Computed values

## Ga5AlNAs5 (space group Pm)
PET-OMat-S (machine-learned potential) results
remark: without LO-TO splitting
highest Γ-point phonon frequency: 483 cm⁻¹

## N2NbTa (space group P-6m2, hexagonal)
optB88-vdW results
remark: without LO-TO splitting
highest Γ-point phonon frequency: 604 cm⁻¹

## O2PbSeZr (space group P4/mmm, tetragonal), under 7.5 GPa
GGA-PBEsol results
remark: without LO-TO splitting
highest Γ-point phonon frequency: 480 cm⁻¹

## Ni8CN (space group P4/mmm)
MACE-MPA-0 (machine-learned potential) results
remark: without LO-TO splitting
highest Γ-point phonon frequency: 597 cm⁻¹

## zinc metastannate (space group P2/c, monoclinic), -3% biaxial strain parallel to (001), zero out-of-plane strain
GGA-PBE results
remark: without LO-TO splitting
highest Γ-point phonon frequency: 682 cm⁻¹

## Al6NbTi (space group P4/mmm, tetragonal)
PET-MAD-S 1.6 (machine-learned potential) results
remark: without LO-TO splitting
highest Γ-point phonon frequency: 352 cm⁻¹

## Mg2GeO4 (space group Fd-3m), -1% biaxial strain in the (110) plane
GGA-PBEsol results
remark: without LO-TO splitting
highest Γ-point phonon frequency: 758 cm⁻¹
experiment: unstrained Mg2GeO4 (Fd-3m): highest zone-centre phonon 777 cm⁻¹ (powder, Raman)

## SnPtSe4, sheet
DFT-LDA results
remark: without LO-TO splitting
highest Γ-point phonon frequency: 241 cm⁻¹

## In3LuO6 (space group R3, rhombohedral)
SevenNet-0+D3(BJ) (machine-learned potential) results
remark: without LO-TO splitting
highest Γ-point phonon frequency: 577 cm⁻¹

## tin disulfide (space group Ibam, orthorhombic)
optB88-vdW results
remark: without LO-TO splitting
highest Γ-point phonon frequency: 376 cm⁻¹
experiment: SnS2 (P-3m1): highest zone-centre phonon 339 cm⁻¹ (single crystal, room-temperature far-infrared reflectivity)

## AlInS3 (space group P63/mmc, hexagonal)
SevenNet-0 (machine-learned potential) results
remark: without LO-TO splitting
highest Γ-point phonon frequency: 388 cm⁻¹

## AsMg3P (space group Pmm2, orthorhombic)
PBE+D3 results
remark: without LO-TO splitting
highest Γ-point phonon frequency: 370 cm⁻¹

## CaCdCl4 (space group P2/m, monoclinic)
PBE+D4 results
remark: without LO-TO splitting
highest Γ-point phonon frequency: 264 cm⁻¹

## TaVN2 (space group Imm2)
MACE-MPA-0 (machine-learned potential) results
remark: without LO-TO splitting
highest Γ-point phonon frequency: 471 cm⁻¹

## C3Pb (space group P-4m2, tetragonal)
rev-vdW-DF2 results
remark: without LO-TO splitting
highest Γ-point phonon frequency: 853 cm⁻¹

## Ga2AlP2As (space group P3m1)
PET-OMat-S (machine-learned potential) results
remark: without LO-TO splitting
highest Γ-point phonon frequency: 423 cm⁻¹